Compound	Symmetry	Case	expt.	Method	Remark	Result
intermetallic WNb2	#164	neutral point defect W_Nb, W-rich limit, 27-atom supercell under +1% (0001) biaxial strain ({111} of the parent cubic lattice)	-	DFT (PBE)	-	formation energy -0.1 eV
CePt2Si2 (cerium platinum silicide)	#129	(100) surface, 4.2 Å thick film	-	DFT (PBEsol)	-	surface energy γ 1.6 J m-2
(110)-oriented CsCl-type VMn surface	-	6.1 Å thick film	-	DFT-LDA	doubtful	work function 5.1 eV
Ge3Si3N8	#6	neutral point defect V_Si (site 2 of 3), periodic cell with 28 atoms	-	r2SCAN meta-GGA	-	net μ_spin per cell 4 μB; largest local magnetic moment (spin contribution) 0.689 μB
intermetallic NiCu2Li	#123	-	-	DFT-LDA	-	D(E) averaged from about 0.4 eV below to about 0.4 eV above E_F 0.447 states/eV per atom
Ta2NbSi9C12	#157	-	-	SevenNet-l3i5 (machine-learned potential)	-	heat of formation -0.1 eV atom⁻¹
Cu4SO3	-	2D slab	-	DFT (PBE)	-	work function 4.9 eV
Ge3Si2C	P3m1	neutral O interstitial, 24-atom cell	-	optB88-vdW	-	D(E) averaged from about 0.4 eV below to about 0.4 eV above E_F 0.090 states/eV per atom
Ni2SiO4 spinel	-	-	Ni2SiO4 (Pnma): ordered moment = 2.03 μB (for Ni, 2 K, neutron powder diffraction)	PW91	-	largest local magnetic moment (spin contribution) 1.606 μB
Ta2NbN3 (tantalum niobium nitride)	#189	(10-10) surface, 4.5 Å thick film	-	DFT (PBE)	-	D(E) averaged from about 0.2 eV below to about 0.2 eV above E_F 0.970 states/eV per atom
AlInPAs	#6	-	-	PBE0	doubtful: it includes the strain energy of another functional's geometry	enthalpy of mixing ΔH_mix from the Pm end members In2PAs and Al2PAs 10.78 meV per atom
HfO2	Pca21	-	HfO2 (P21/c): volume = 11.53 Å³/atom (diffraction)	DFT (PBEsol)	-	volume 11 Å³ per atom